Within r2SCAN+SOC, Li3MoO3F3 (R3) (-1% biaxial strain in the (0001) plane) is found to have a computed bandgap of 4.44 eV.
Within r²SCAN, orthorhombic scandium(III) selenide (Sc2Se3) (Pnma, No. 62) ((001)-plane biaxial strain: +4.5%) is found to have a strain energy per atom of 32.74 meV atom⁻¹ and a mean in-plane normal stress in the tension-positive convention of 4.941 GPa.
Within SevenNet-0 (machine-learned potential), cubic Pd3Ir (Pm-3m, No. 221) is found to have a G_H of 55.33 GPa, a VRH-averaged elastic modulus E of 151.5 GPa, an elastic constant C11 of 230.1 GPa, an elastic constant C12 of 173.6 GPa, an elastic constant C44 of 86.62 GPa and a ν_H of 0.369.
Within PBEsol, cubic PtMgLiSb (F-43m, No. 216) is found to have a volume per atom of 16.8 Å^3/atom.
rhombohedral TiLi2Cl6 (R-3, No. 148) (constrained to the Li2HfCl6 lattice) was studied in HSE12s, where its computed bandgap equals 3.82 eV.
Within HSE06, RbLiI2O6 (Pm) is found to have a volume per atom of 20.6 Å^3/atom.
monoclinic ordered In1.5Ga0.5Te5 (Cm, No. 8) was studied in PET-MAD-S 1.6+D3(BJ) (machine-learned potential), where its volume per atom equals 33.9 Å^3/atom.
Within PBEsol, tetragonal MgGa3Ba (I4mm, No. 107) is found to have a lowest zone-centre optic mode frequency (negative when imaginary) of 48.88 cm⁻¹.
cubic MoSi (Pm-3m, No. 221) was studied in LDA, where its D(E) averaged from about 0.2 eV below to about 0.2 eV above E_F equals 1.094 states/eV per atom and its avg. Fermi velocity v_F equals 4.772 10⁵ m/s.
SrPAs (Cmcm) was studied in MS-B86bl (remark: doubtful: it includes the strain energy of another functional's geometry), where its formation energy per atom equals -0.53 eV per atom.
Within PET-MAD-S 1.6 (machine-learned potential), rhombohedral TlLaS2 (R-3m, No. 166) is found to have a volume per atom of 29.4 Å^3/atom.
Within DD-PBE0+SOC, rhombohedral ordered Cd0.4Zn0.6Se0.6Te0.4 (R3m, No. 160) is found to have a computed bandgap of 0.56 eV.
orthorhombic Al4NP3 (Amm2, No. 38) (P = 8 GPa) was studied in r²SCAN, where its lowest zone-centre optic mode frequency (negative when imaginary) equals 93.52 cm⁻¹.
Within HSE06, cubic PbNiIrCd (F-43m, No. 216) is found to have a computed bandgap of 0.00 eV.
triclinic ordered RbSbS0.5Te0.5Se (P1, No. 1) was studied in PBEsol (remark: doubtful: the cell and its end members may not have kept one structure), where its E_mix (ref. Rb2Sb2SSe3 and Rb2Sb2STe3, both P1) equals 6.633 meV atom⁻¹.
Within SevenNet-l3i5 (machine-learned potential), tetragonal Ir2RhTa (P4/mmm, No. 123) is found to have a formation energy per atom of -0.66 eV per atom.
Within PET-OMAD-S (machine-learned potential), InAl2SbAs2 (P3m1) is found to have a bulk elastic modulus of 56 GPa.
Within LDA, trigonal Nb2Ta3CN4 (P3m1, No. 156) is found to have a volume per atom of 10.6 Å^3/atom.
tetragonal ordered InAs0.5P0.25Sb0.25 (I-4, No. 82) was studied in PET-MAD-S 1.6 (machine-learned potential), where its lowest zone-centre optic mode frequency (negative when imaginary) equals 52.77 cm⁻¹.
Within PBEsol, tetragonal ZnBeS2 (P-4m2, No. 115) is found to have a m_h* (harmonic average over directions) of 0.433 mₑ, a G_H of 46.57 GPa, a VRH-averaged elastic modulus E of 118.7 GPa, an elastic constant C11 of 157.6 GPa and an elastic constant C12 of 36.24 GPa.
tetragonal ordered In0.5Ga0.5S (I4/mcm, No. 140) (constrained to the InAlS2 lattice) was studied in r²SCAN, where its D(E) averaged from about 0.2 eV below to about 0.2 eV above E_F equals 0.034 states/eV per atom.
Within optB86b-vdW, baddeleyite-type NbNO (P21/c, No. 14) is found to have a volume per atom of 11.0 Å^3/atom. In experiments on it, the volume is 10.65 Å³/atom (diffraction).
Within r²SCAN, orthorhombic CuKSe (Cmcm, No. 63) (constrained to the KCuS lattice) (remark: without LO-TO splitting) is found to have a highest-frequency Γ mode without LO–TO splitting of 338 cm⁻¹.
orthorhombic Pt6VTa (Cmmm, No. 65) ((001)-plane biaxial strain: +0.8%) was studied in PBEsol, where its D(E) averaged from about 0.2 eV below to about 0.2 eV above E_F equals 0.620 states/eV per atom, its electron spin polarization in an energy window around E_F equals 18.35 %, its largest local magnetic moment (spin contribution) equals 0.715 μB, its strain energy per atom equals 3.190 meV atom⁻¹ and its mean in-plane normal stress in the tension-positive convention equals 4.192 GPa.
trigonal Ga2Ru3Mn (P-3m1, No. 164) was studied in OFR2, where its formation energy per atom equals -0.28 eV per atom.
trigonal SnMg3S2Te2 (P3m1, No. 156) (P = 6 GPa) was studied in LC-ωPBE+SOC, where its computed minimum direct band gap equals 5.542 eV.
V5Al (Cmmm) (at 15 GPa) was studied in HSE06, where its lowest zone-centre optic mode frequency (negative when imaginary) equals 171.2 cm⁻¹.
rhombohedral TiNa2TeO6 (R3, No. 146) ((0001)-plane biaxial strain: -2.4%) was studied in M05, where its computed minimum direct band gap equals 5.723 eV.
Within HSE06, trigonal ordered Hg0.25Mg0.75Se0.75Te0.25 (P3m1, No. 156) ((11-20)-plane biaxial strain: +1.2%) is found to have a volume per atom of 29.0 Å^3/atom.
Within PBEsol, CaHe2TiF6 (Fm-3m) is found to have a computed minimum direct band gap of 4.875 eV.
Within r2SCAN+rVV10, In3Ni2 (Immm) is found to have a volume per atom of 17.8 Å^3/atom. In experiments on In3Ni2 (P-3m1), the volume is 17.65 Å³/atom (diffraction).
tetragonal Lu3CuSb2Te2 (P-4m2, No. 115) was studied in r²SCAN, where its formation energy per atom equals -0.74 eV per atom.